DFT results

diamond-cubic Ge [Fd-3m] / r²SCAN+rVV10 / energy of formation 0.0 eV per atom
WCoB [Pnma] / r²SCAN / volume 10 Å³ per atom [observed: volume = 10.20 Å³/atom (diffraction)]
Sr<sub>2</sub>CaWO<sub>6</sub> [Pmmn] / HSE / computed least direct gap 4.34 eV [observed: Sr2CaWO6 (P21/c): band gap = 3.6 eV (powder, diffuse reflectance)]
Ca<sub>3</sub>Cu<sub>4</sub>Ge<sub>4</sub> [Immm] / r²SCAN+rVV10 / net moment 0.0 μB per atom
cubic Y<sub>2</sub>O<sub>3</sub> / r²SCAN+U / energy of formation -4.0 eV per atom [observed: formation enthalpy = -1905 kJ/mol, or -3.949 eV/atom (cubic, 298 K)]
Ti<sub>5</sub>Si<sub>3</sub>C [P6<sub>3</sub>/mcm] / r²SCAN / shear modulus 119 GPa / Young's modulus 286 GPa
Zr2ZnN [Cmcm], (150) surface / r²SCAN / adsorption energy of F by r2SCAN -2.40 eV
Cu<sub>6</sub>Zn<sub>2</sub>Ge [P-1] / r²SCAN / elongation of the equilibrium shape 1.08 / flatness of the equilibrium shape 1.102 / share of the equilibrium shape on its main form of face 27 % / mean surface energy of the equilibrium shape 1.15 J/m² / formation energy of a 5 nm particle 0.094 eV per atom / sphericity of the equilibrium shape 0.90
Zr<sub>3</sub>ZnGa<sub>3</sub> [C2/m] / r²SCAN / energy of formation -0.6 eV per atom
SnSi<sub>2</sub>O<sub>6</sub> [C2/c] / r²SCAN / net moment 0.0 μB per atom
Ag2Ga2Te3S [C2] / r²SCAN+rVV10 / computed band gap 0.9 eV
FeCoB [Fmmm], (100) surface / r²SCAN / surface energy 2.7 J/m²
RaV<sub>4</sub>O<sub>10</sub> [P-1] / r²SCAN+U / bulk modulus 97 GPa
Sc<sub>3</sub>As<sub>2</sub> [Pnma], (013) surface / RPBE / adsorption energy of whole NH3 in RPBE -0.90 eV
LaTi<sub>2</sub>N<sub>2</sub> [Immm] / r²SCAN / energy of formation -1.5 eV per atom
Ta<sub>4</sub>GeB [P4/nbm], (101) surface / r²SCAN / work function 3.9 eV